Compound, Space group, Method, Theoretical E_gap [eV], experimental value
cubic CaSnF6, Fm-3m, HSE06, 8.13, -
monoclinic AgTa3O8, P2_1/c, HSE06, 3.78, -
MoSbOF9, P21/c, HSE06, 5.68, -
cubic BaSrZnWO6, F-43m, r2SCAN+rVV10, 3.33, "BaSrZnWO6 (Fm-3m): band gap = 3.5 eV (powder, 295 K, diffuse reflectance)"
tetragonal AgIn4GaSe8, P-42m, HSE06, 1.29, -
Cs3TaO4, Pnma, DD-RSH-CAM with spin-orbit coupling, 7.31, -
Y2Si2O7, Fd-3m, HSE06, 6.71, -
orthorhombic Sc5Sn, Cmmm, r²SCAN, 0.00, -
tetragonal Sc5Sb4S, I4/m, r²SCAN, 0.00, -
Na2ZrS3, C2/m, r2SCAN+rVV10, 2.11, -
orthorhombic CdSn2O5, Cmcm, HSE06, 2.14, -
orthorhombic Zn2SnGeN4, Pmn2_1, HSE06, 1.94, -